DFT results

1. In3PAs2 (P3m1, trigonal): DFT-PBE (remark: doubtful: so small a gap may close between the k-points) theoretical band gap 0.05 eV [experiment: In3PAs2 (alloy, F-43m): band gap 0.7 eV (0 K, transmission edge and photoluminescence)]
2. GeTiO4 (Cmmm), (100) surface, 6.4 Å film: SevenNet-0 (machine-learned potential) specific surface energy 0.32 J m-2
3. ScInO3 (R3c): DFT-r2SCAN theoretical band gap 3.51 eV
4. InGaAs2 (C2), (100) surface, 14.8 Å film: DFT-PBE electron affinity 4.32 eV
5. Ta2W2SSe7 (Pm, monoclinic): r2SCAN+D3(BJ) mean interatomic distance between tantalum and its 6 nearest neighbouring atoms 2.572 Å
6. SnGe9 (R3m): vdW-DF-cx near-Fermi-level density of states (DOS, window half-width ≈ 0.4 eV) 0.056 states/eV per atom
7. Zr2S2SeTe, sheet: BLYP (remark: doubtful) VBM depth below vacuum 4.74 eV
8. PbSi7(11-20) surface (R3m, rhombohedral), 9.9 Å thick: DFT-PBEsol electron work function 4.53 eV